PW91 predicts that ordered ZnS0.5Se0.5 [No. 160] has a B0 of 68 GPa.
PET-OMat-S (machine-learned potential) gives WMoO6 [Pmm2] (+1% biaxial strain in the (010) plane) an energy relative to the unstrained structure of 3.201 meV per atom and a direction-averaged in-plane stress σip (positive for tension) of 3.529 GPa.
PET-MAD-S 1.6+D3(BJ) (machine-learned potential) predicts that HfTi3O8 [Cm] (-3.6% biaxial strain in the (001) plane) has an average volume per atom of 12.0 A^3/atom.
DFT-PBEsol predicts that Sc2InAl2N5 [No. 12] ((010)-plane biaxial strain: +1%, cell clamped out of plane) has a conduction-band effective mass of 0.56 m_e.
optB88-vdW gives ThCo3 [No. 166] a DOS near EF (about ±0.4 eV) of 1.454 states/eV per atom, a spin polarisation in the vicinity of the Fermi level of -8.35 % and a largest local spin magnetic moment μ_spin of 0.359 μ_B.
DFT-HSE06 predicts that CoSO4 [Cmcm] has a largest local spin magnetic moment μ_spin of 2.623 μ_B. In the lab, it shows an ordered moment of 3.3 μB (α, for Co, 4.2 K).
AM05 predicts that La2NiLiSb4 [No. 115] has a DOS near EF (about ±0.2 eV) of 0.419 states/eV per atom.
DFT-PBE gives GaSb [No. 123] an average volume per atom of 24.8 A^3/atom.
PET-OMat-S (machine-learned potential) gives CuInSe2 [No. 115] (+3% uniaxial strain parallel to [001]) an average volume per atom of 25.5 A^3/atom. As measured, unstrained CuInSe2 (I-42d) has a volume of 24.29 Å³/atom (diffraction).
RPBE gives Mn2OTe [No. 156] an average volume per atom of 20.4 A^3/atom.
DFT-PBE predicts that MgGeO3 [No. 12] (remark: doubtful) has a hole effective mass (harmonic mean over directions) of 3.012 m_e.
HSE03 gives PbZnSTe [No. 160] a computed smallest valence-to-conduction band gap at the same k-point of 1.788 eV.
HSE06@PBE gives GaN ((11-20)-plane biaxial strain: +3%, cell clamped out of plane) a computed smallest valence-to-conduction band gap at the same k-point of 2.329 eV. In the lab, unstrained GaN (2H, P63mc) shows a band gap of 3.39 eV (300 K).
Vashishta (force field) predicts that 6H-SiC (biaxially strained by +0.8% in the (0001) plane) has an energy relative to the unstrained structure of 1.704 meV per atom and a direction-averaged in-plane stress σip (positive for tension) of 3.380 GPa.
DFT (LDA) predicts that Cd2ZnSSe2 [No. 8] has a formation energy of -0.63 eV atom⁻¹.
MACE-MPA-0 (machine-learned potential) predicts that MnCoPtNi [No. 74] (biaxially strained by -3% in the (001) plane) has an energy relative to the unstrained structure of 32.89 meV per atom and a direction-averaged in-plane stress σip (positive for tension) of -13.98 GPa.
GFN1-xTB (tight binding) predicts that GeSi5C6 [P3m1] (-3% biaxial strain in the (0001) plane) has an energy relative to the unstrained structure of 32.33 meV per atom and a direction-averaged in-plane stress σip (positive for tension) of -15.75 GPa.
DFT-PBE predicts that Y2Sc2Al3N7 [R-3m] (+3.6% biaxial strain in the (0001) plane, other dimensions held) has an energy relative to the unstrained structure of 39.96 meV per atom and a direction-averaged in-plane stress σip (positive for tension) of 15.02 GPa.
DFT (LDA) gives CrFeSb2 [No. 164] (remark: doubtful: the run may have ended in a false, metastable or unconverged electronic or spin state) a DOS near EF (about ±0.2 eV) of 1.904 states/eV per atom, an average Fermi velocity of 1.541 10⁵ m/s and a largest local spin magnetic moment μ_spin of 0.000 μ_B.
DFT-PBEsol predicts that InGa2N2As [P3m1] (-3% biaxial strain in the (11-20) plane) has an average volume per atom of 15.7 A^3/atom.
r2SCAN+rVV10 gives IrCu2Al3 [No. 42] (at 6 GPa) a DOS near EF (about ±0.2 eV) of 0.291 states/eV per atom.
DFT-PBEsol gives TiCu [No. 38] a DOS near EF (about ±0.2 eV) of 1.035 states/eV per atom.
SevenNet-l3i5 (machine-learned potential) predicts that tetragonal BaTiO3 [P4mm] (-2% uniaxial strain along [100]) has a lowest optical phonon frequency at Γ (imaginary shown as negative) of -175.7 cm⁻¹.
DFT-PBE predicts that KAu5 [No. 191] has a DOS near EF (about ±0.2 eV) of 0.226 states/eV per atom.
DFT-PBEsol gives Fe3P [I-4] (-0.5% uniaxial strain along [001]) an average transverse strain of 0.160 %.
DFT (LDA) gives ordered Si2.5Ge0.5N4 [No. 6] (biaxially strained by -3% in the (001) plane) a conduction-band effective mass of 0.89 m_e.
DFT-PBE predicts that InP (-3% [110] uniaxial strain, lateral dimensions fixed) (remark: without LO-TO splitting) has a highest optical phonon frequency at Γ of 296 cm⁻¹. Experiment gives unstrained InP (zinc blende, F-43m) a highest zone-centre phonon of 302 cm⁻¹ (confocal micro-Raman).
PET-OMat-S (machine-learned potential) predicts that ordered Si0.5Ge0.5 [No. 187] (+2% uniaxial strain parallel to [11-20]) has an energy relative to the unstrained structure of 3.304 meV per atom and a σ (uniaxial, tension positive) of 2.450 GPa.
PBE+D3(BJ) gives InGaSSe [No. 156] (biaxially strained by +2.4% in the (0001) plane) an a of 3.912 Å, a unit-cell parameter c of 31.58 Å, a mass density of 4.690 g cm⁻³, an average nearest-neighbor distance of 2.526 Å, a minimum distance from Se to its nearest neighbors of 2.514 Å and a largest Se–ligand distance in the first coordination shell of 2.636 Å.
DFT (LDA) gives CaCdNi4O8 [No. 216] a net spin moment of 0.26 Bohr magnetons per atom.
PBE+SOC predicts that TiWMoSi6 [No. 42] has a DOS near EF (about ±0.2 eV) of 0.322 states/eV per atom.
DFT (LDA) predicts that SnCdSSe [P-6m2] (at 4 GPa) has an average volume per atom of 23.1 A^3/atom.